When rodolicoite (FePO₄) is calculated with r2SCAN+U, the bulk modulus K is 26 GPa. When it is measured, the bulk modulus is 24.2 GPa (high-pressure neutron powder diffraction).

When Sc₂TiCo₅B₂ [#127] is calculated with DFT (r2SCAN), the bulk modulus K is 178 GPa.

We ran r2SCAN+rVV10 on Ge5TeSe4 [Cm] and found that its bulk modulus K is 38 GPa.

We ran DFT (r2SCAN) on ordered MgSe₀.₈₇₅S₀.₁₂₅ [#216] and found that its bulk modulus K is 51 GPa.

We ran DFT (r2SCAN) on Mn5Sn3 [P63/mcm] and found that its bulk modulus K is 69 GPa.

When Rh₇Te₁₀ [#2] is calculated with DFT (r2SCAN), the bulk modulus K is 79 GPa.

When 1T-HfSe₂ is calculated with r2SCAN+rVV10, the bulk modulus K is 35 GPa.

We ran DFT (r2SCAN) on TiIrBe₂ [#225] and found that its bulk modulus K is 201 GPa.

When Zn₇Sb₂O₁₂ [#15] is calculated with DFT (r2SCAN), the bulk modulus K is 156 GPa.

When GdRhIn₂ [#63] is calculated with DFT (r2SCAN), the bulk modulus K is 94 GPa.

We ran r2SCAN+rVV10 on NbRhTe₅ [#63] and found that its bulk modulus K is 40 GPa.

When Fe₂AsS₃ [#6] is calculated with DFT (r2SCAN), the bulk modulus K is 140 GPa.